DFT results

At the PBE+U level, ilmenite-type MnSnO3 shows a volume of 12.5 A^3/atom. In experiments on it, the volume is 12.02 Å³/atom (diffraction).